## Si3GeSn2 (Imm2), -1.5% uniaxial strain along [010]
PBE results
theoretical band gap: 0.00 eV

## rhombohedral ZnNi3O4 (No. 166)
PBEsol results
theoretical band gap: 0.68 eV

## CaSrSn2O6 (P4/mmm)
LAK results
theoretical band gap: 2.27 eV

## delta-MoN (P63mc), at 10 GPa
LDA results
theoretical band gap: 0.00 eV
measured: MoN (P63mc) at ambient pressure: band gap 0 eV (a metal, no gap)

## 15R-ZnS, -3% biaxial strain in the (0001) plane
LDA results
theoretical band gap: 1.76 eV
measured: unstrained ZnS (phase not stated): band gap 3.54 eV (bulk)

## cubic perovskite RbMgF3
HSE06@PBE results
theoretical band gap: 9.18 eV

## trigonal ScInGaN3 (No. 156)
HSE03 results
theoretical band gap: 1.70 eV

## monoclinic SbB5N6 (No. 8)
rev-vdW-DF2 results
theoretical band gap: 2.77 eV

## AlP (P63/mmc)
HSE06 results
theoretical band gap: 1.19 eV
measured: AlP (F-43m): band gap 2.45 eV (300 K)

## tetragonal Mo9PtNiCu (No. 99), +2.4% biaxial strain in the (001) plane, other dimensions held
PBEsol results
theoretical band gap: 0.00 eV

## tetragonal BScN2 (No. 115)
PW91 results
theoretical band gap: 0.62 eV

## Sb2GaPAs2 (Immm), at 2 GPa
PBEsol results
theoretical band gap: 0.00 eV